First-principles data

Calculations on a Hf_Zr center (site 1 of 2) in O8 Ti1 Zr3 (space group No. 65) (substitution level 1/6) with DFT-PBEsol yield a calculated widest DOS gap near the Fermi level E_F of 2.631 eV and a calculated occupied-unoccupied gap of 2.631 eV.

With DFT-r2SCAN, we obtain for a Rb_Cs center in Cs2 Po2 Zn1 (space group No. 15) (substitution level 1/12) a calculated widest DOS gap near the Fermi level E_F of 1.801 eV and a calculated occupied-unoccupied gap of 1.801 eV.

With r2SCAN+rVV10, we obtain for a Ti_Zr[0] center in Hf1 O8 Ti1 Zr2 (space group No. 12) (36-site supercell) a calculated widest DOS gap near the Fermi level E_F of 2.931 eV and a calculated occupied-unoccupied gap of 2.931 eV.

With DD-r2SCANH, we obtain for Cd2AlBiO6 (space group R3) (remark: doubtful) a calculated widest DOS gap near the Fermi level E_F of 2.820 eV.

In the lab, undoped Al2SiO5 (andalusite, Pnnm) shows a band gap of 9.2 eV (300 K, normal-incidence specular reflectance). Calculations on a Bi_Si center in andalusite (Al2SiO5) (substitution level 1/4) with mBJ yield a calculated widest DOS gap near the Fermi level E_F of 3.218 eV and a calculated occupied-unoccupied gap of 1.124 eV.

Experiment gives Mg2SiO4 (forsterite, Pnma) a band gap of 8.7 eV (300 K, normal-incidence specular reflectance). Calculations on wadsleyite (Mg2SiO4) with CAM-B3LYP yield a calculated widest DOS gap near the Fermi level E_F of 10.06 eV and a calculated occupied-unoccupied gap of 10.06 eV.

Calculations on La4 N2 Se3 (space group No. 15) with DFT-r2SCAN yield a calculated widest DOS gap near the Fermi level E_F of 1.931 eV and a calculated occupied-unoccupied gap of 1.931 eV.

Calculations on a V_Cd[0] center in Cd1 Cl2 F1 K1 (space group No. 11) (30-site supercell) with PBEsol+D3(BJ) yield a calculated widest DOS gap near the Fermi level E_F of 2.475 eV and a calculated occupied-unoccupied gap of 2.475 eV.

When Si0.4Ge0.6 (alloy, amorphous) is measured, the optical gap is 1.53 eV (film, hydrogenated (about 10 at.% H), E04 gap (absorption 10^4 cm-1), photothermal deflection spectroscopy). With LAK, we obtain for an In_Ge center (site 1 of 3) in Ge3 Si2 (space group No. 15) (substitution level 1/18) a calculated widest DOS gap near the Fermi level E_F of 0.807 eV and a calculated occupied-unoccupied gap of 0.000 eV.

With r2SCAN0, we obtain for a S_Te center (site 3 of 3) in Cd1 Pb5 Se3 Te3 (space group No. 156) (substitution level 1/12) a calculated widest DOS gap near the Fermi level E_F of 1.630 eV and a calculated occupied-unoccupied gap of 1.630 eV.

Calculations on a Vac_F[0] center (site 2 of 2) in F4 H4 O2 Rb1 V1 (space group No. 15) (24-site supercell) with DFT-r2SCAN yield a calculated widest DOS gap near the Fermi level E_F of 3.664 eV and a calculated occupied-unoccupied gap of 0.000 eV.

Calculations on Al6 Ge5 (space group No. 167) with DFT-HSE06 yield a calculated widest DOS gap near the Fermi level E_F of 0.971 eV and a calculated occupied-unoccupied gap of 0.971 eV.

With DFT-HSE06, we obtain for a Sb_Bi center (site 1 of 2) in Bi2 Ge1 Mn1 S6 (space group No. 146) (substitution level 1/6) (remark: not the ground state) a calculated widest DOS gap near the Fermi level E_F of 1.255 eV, a calculated occupied-unoccupied gap of 1.255 eV, a net spin magnetization integrated over the cell of 15 Bohr magnetons and a highest spin moment of any atom of 4.515 Bohr magnetons.

Calculations on Ga1 In3 N4 (space group No. 115) with HISS yield a calculated widest DOS gap near the Fermi level E_F of 1.563 eV and a calculated occupied-unoccupied gap of 1.563 eV.

When undoped BiTaO4 (P-1) is measured, the band gap is 3.06 eV (powder, UV-vis diffuse reflectance). Calculations on a Mg_Bi center (site 1 of 2) in triclinic BiTaO4 (substitution level 1/4) with DFT-HSE06 yield a calculated widest DOS gap near the Fermi level E_F of 2.914 eV, a calculated occupied-unoccupied gap of 0.915 eV, a net spin magnetization integrated over the cell of 1 Bohr magnetons and a highest spin moment of any atom of 0.247 Bohr magnetons.

With DD-PBE0, we obtain for CuSn2GaO4 (space group C2/m) a calculated widest DOS gap near the Fermi level E_F of 1.621 eV and a calculated occupied-unoccupied gap of 1.621 eV.

With DFT-PBEsol, we obtain for a Li_i[0] center in La2 Ni1 O6 Ti1 (space group No. 148) (30-site supercell) (remark: not the ground state) a calculated widest DOS gap near the Fermi level E_F of 0.669 eV and a calculated occupied-unoccupied gap of 0.000 eV.

With SCAN, we obtain for a Sn_As center in As1 B2 P1 (space group No. 122) (substitution level 1/10) a calculated widest DOS gap near the Fermi level E_F of 1.294 eV and a calculated occupied-unoccupied gap of 0.000 eV.

Calculations on BaClBr (space group Pnma) with DFT-HSE06 yield a calculated widest DOS gap near the Fermi level E_F of 6.212 eV and a calculated occupied-unoccupied gap of 6.212 eV.

With GW (G₀W₀@r2SCAN), we obtain for Ca2Al2O5 (space group Ima2) a calculated widest DOS gap near the Fermi level E_F of 5.736 eV and a calculated occupied-unoccupied gap of 5.736 eV.

With evGW0@PBEsol, we obtain for Pb substituting for Sn in Mg2SnSiP4 (space group I-4) (1 in 8) a calculated widest DOS gap near the Fermi level E_F of 2.006 eV and a calculated occupied-unoccupied gap of 2.006 eV.

With HISS, we obtain for a S_I center (4-fold site) in Eu1 I2 (space group No. 14) (substitution level 1/16) a calculated widest DOS gap near the Fermi level E_F of 3.494 eV, a calculated occupied-unoccupied gap of 0.325 eV, a net spin magnetization integrated over the cell of 55 Bohr magnetons and a highest spin moment of any atom of 6.974 Bohr magnetons.

With DFT-r2SCAN, we obtain for Cd18 S1 Se6 Te11 (space group No. 157) a calculated widest DOS gap near the Fermi level E_F of 0.756 eV and a calculated occupied-unoccupied gap of 0.756 eV.

In experiments on O4 Sn2 Ti1 (P42/mbc), the optical gap is 1.5 eV (roughly, the onset of the photovoltage, at an unstated temperature, by surface photovoltage spectroscopy, on a powder). Calculations on a Rh_Ti center in O4 Sn2 Ti1 (space group No. 135) (substitution level 1/4) with DFT-r2SCAN yield a calculated widest DOS gap near the Fermi level E_F of 0.982 eV and a calculated occupied-unoccupied gap of 0.000 eV.